* half-Heusler LuNiSb [F-43m]: r2SCAN+rVV10 directional harmonic mean hole mass ⟨1/mh*⟩⁻¹ 0.217 m_e; vs experiment: hole mass = 1.2 m_e (300 K, density-of-states mass)
* ordered YTa0.5Nb0.5O4 [P1, #1]: r2SCAN+D3(BJ)-ATM directional harmonic mean hole mass ⟨1/mh*⟩⁻¹ 1.797 m_e, Γ-point frequency of the computational cell's topmost phonon branch 785.0 cm^-1, YNbO4–YTaO4 mixing energy (P21 endmembers as reference) 0.574 meV per atom
* YGe2TaO8 [I-4]: DFT-PBEsol (remark: doubtful) directional harmonic mean hole mass ⟨1/mh*⟩⁻¹ 1.520 m_e
* MoSeTe [R3m, #160], 2D sheet, layer number N = 1: DFT (LDA) (remark: doubtful) directional harmonic mean hole mass ⟨1/mh*⟩⁻¹ 0.817 m_e
* LaYNb2O8 [P2, #3]: SCAN directional harmonic mean hole mass ⟨1/mh*⟩⁻¹ 1.982 m_e
* Zn2Ni2TiSiO8 [Imm2]: r2SCAN+rVV10 directional harmonic mean hole mass ⟨1/mh*⟩⁻¹ 1.477 m_e, maximum spin magnetic moment on a single atom 1.633 Bohr magnetons, Ni4TiSiO8–Zn4TiSiO8 mixing energy (F-43m endmembers as reference) 0.619 meV per atom
* TlGaSeTe [P3m1, #156], 2D sheet, layer number N = 1: DFT (LDA) directional harmonic mean hole mass ⟨1/mh*⟩⁻¹ 3.349 m_e
* WSSe [R3m, #160], 2D sheet, layer number N = 1: LAK directional harmonic mean hole mass ⟨1/mh*⟩⁻¹ 0.445 m_e